Calculated properties

According to DFT-LDA, a (010)-oriented surface of AlB₂N₃ [Cm] (6.6 Å slab) has a surface energy of 1.7 J/m2.
According to GGA-PBEsol, a (001)-oriented surface of rock salt lead telluride [Fm3̄m] (6.4 Å slab) (remark: doubtful: the k-points may have missed a band edge, or a crossing of bands) has an electron affinity of 3.3 eV. In experiments on PbTe (Fm-3m), the electron affinity is 4.6 eV (photoemission).
According to r2SCAN meta-GGA, a (0001)-oriented surface of ordered Sn₀.₅Ge₀.₅ [R3̄m] (film thickness: 14.4 Å, termination: H) has an ionization energy of 4.6 eV.
According to LDA (VWN), a (001)-oriented surface of manganese iron oxide MnFeO₂ [I4₁/amd] (8.9 Å slab) (remark: doubtful: it includes the strain energy of another functional's geometry) has a surface energy of 0.9 J/m2.
According to vdW-DF-C09, the Ba_K defect (site 2 of 2) in potassium molybdate [P1̄] (1 out of 8) has a net spin moment of the cell of 0.977 μB and a largest spin moment on one atom of 0.579 μB.
At the r2SCAN meta-GGA level, a (100)-oriented surface of t-hafnium oxide (3.6 Å slab) shows an electron affinity of 2.0 eV. When HfO2 (phase not stated) is measured, the electron affinity is 2.7 eV.
At the TPSS level, ZnMg₂Si₂GeP₆ [Cm] (remark: doubtful: the average over energy may be far from the value at the Fermi level itself, and can even change the other way) shows a density of states within about 0.4 eV of the Fermi level of 0.196 states/eV per atom.
According to r2SCAN meta-GGA, a (100) film of Li2VO2F (about 9 Å thick (on the ordered crystal's own axes), with Ni for the outermost V) has a net moment of 0.2 μB/atom.
At the GGA-PBE level, the (100) surface of K2CdSiSe4 [I-4] (11.3 Å film) shows a calculated band gap of 1.7 eV.
At the PBEsol+D3 level, a (110)-oriented surface of zinc blende magnesium selenide [F4̄3m] (8.4 Å slab) shows an ionization energy of 6.4 eV.
At the GGA-PBE level, N substituting for C (site 2 of 6) in SnSi5C6 [P3m1] (1 in 24) (remark: doubtful: it includes the strain energy of another functional's geometry) shows a substitution energy of -0.3 eV.
At the GGA-PBEsol level, ordered Hf₀.₇₅Zr₀.₂₅SiSe [I4mm] shows a volume of 18 Å³/atom.
At the AM05+U level, the yttrium holmium nitride Y₃HoN₄ [Pm3̄m] (remark: doubtful: the run may have ended in a false, metastable or unconverged electronic or spin state) shows a calculated band gap of 0.0 eV.
At the GGA-PBE level, the neutral Liᵢ defect in indium aluminum nitride In₅AlN₆ [P3m1] (supercell size: 36 atoms, reference: pure elements) (remark: doubtful) shows a defect formation energy of 0.3 eV.
According to GGA-PBEsol, a (112̄0)-oriented surface of AlSrGeH [P3m1] (4.2 Å slab) has a distance between the film's outermost nuclei of 4.538 Å and a shortest distance between two atoms of 1.684 Å.
At the GFN1-xTB (tight binding) level, the neutral Vac_S defect (next to 1 Nb and 2 W) in a sheet of niobium tungsten sulfide NbW₂S₆ (supercell size: 27 atoms) shows a density of states within about 0.4 eV of the Fermi level of 0.561 states/eV per atom.
At the PET-OMat-S (machine-learned potential) level, the neutral Vac_H defect (site 1 of 2) in a sheet of CaH₄CdO₄ (supercell size: 20 atoms, reference: pure elements) shows a defect formation energy of 3.1 eV.
According to GGA-PBE, a (010)-oriented surface of ordered Ga₀.₅Al₀.₅P₀.₇₅As₀.₂₅ [Cm] (3.9 Å slab) has an ionization energy of 5.8 eV.
According to revPBE, a (101) film of TiH2 (about 8 Å thick, with Cl for the outermost H) has a work function of 3.6 eV.
At the PET-OMAD-S (machine-learned potential) level, a (101)-oriented surface of intermetallic Na₂Au [I4/mcm] (10.9 Å slab) shows a surface energy of 0.4 J/m2.
According to GGA-PBE, the neutral Vac_Pt defect in moncheite (platinum ditelluride) (supercell of 27 atoms, under tellurium-rich conditions) has a defect formation energy of 0.8 eV.
At the rev-vdW-DF2 level, a two-dimensional crystal of GeBiSbTe₄ [R3m] (1 monolayer) (remark: doubtful) shows an ionization energy of 5.4 eV.
At the DFT-LDA level, β-gallium oxide shows a lattice constant a of 12.13 Å, a lattice constant b of 3.016 Å, a lattice constant c of 5.751 Å, a density of 6.090 g/cm³, a mean distance to the nearest neighbour of 1.847 Å and a β of the conventional cell of 103.7 °. When it is measured, a = 12.214, b = 3.037, c = 5.798 Å (beta (monoclinic), on the paper's own axes) and the density is 5.95 g/cm³ (β).
At the GGA-PBEsol level, a (010)-oriented surface of TiGeSi [Fdd2] (6.5 Å slab) shows a mean distance to the nearest neighbour of 2.595 Å, a distance between the film's outermost nuclei of 4.545 Å and a shortest distance between two atoms of 2.560 Å.